Calculated properties

crystal; symmetry; theory; bulk modulus [GPa]; experiment
Cu2SiSeS2; Imm2, no. 44; DFT (r2SCAN); 82; -
ordered BeGe0.5Si0.5N2; Pc, no. 7; DFT (r2SCAN); 222; -
Ti4VN4; I4/m, no. 87; DFT (r2SCAN); 226; -
Cu2Cd3P10; R3m; DFT (r2SCAN); 72; -
Ti4Ni4Ge7; I4/mmm; DFT-PBEsol; 163; -
Sc4AsS3; I4/mmm, no. 139; DFT-PBEsol; 105; -
orthorhombic perovskite CaRuO3; -; DFT (r2SCAN); 194; -
L12 MnPt3; Pm-3m; DFT (r2SCAN); 229; -
LiFeOF2; C2/c, no. 15; r2SCAN+U; 83; -
Ni5(PO4)4; P-1, no. 2; r2SCAN+U; 80; -
Ca(OH)Cl; P6_3mc, no. 186; r2SCAN+rVV10; 49; -
CdGa4As4S; R3m, no. 160; DFT (r2SCAN); 70; -
LiMgAlH6; R3, no. 146; DFT (r2SCAN); 40; -
SrICl; Pnma; r2SCAN+rVV10; 21; -
NaInSe2; R-3m; DFT (r2SCAN); 44; -
Ba2TiOF6; Cc, no. 9; DFT (r2SCAN); 62; -
RhSn; P213; DFT (r2SCAN); 160; -
Dy3Co6Sn5; Immm, no. 71; DFT (r2SCAN); 102; -
β-NaFeO2-type LiGaS2; -; DFT (r2SCAN); 47; -
Ag2GeTeS2; Cmc2_1, no. 36; DFT (r2SCAN); 52; -
Cr2Ir2C; R-3m; DFT (r2SCAN); 291; -
Sc3Fe2Si3; Cmcm, no. 63; DFT (r2SCAN); 110; -
α-V2O5; Pmmn; r2SCAN+U; 64; bulk modulus 50 GPa
δ′-SrSiO3; -; DFT (r2SCAN); 86; SrSiO3 (Pm-3m): bulk modulus 211 GPa (diamond-anvil cell P-V data)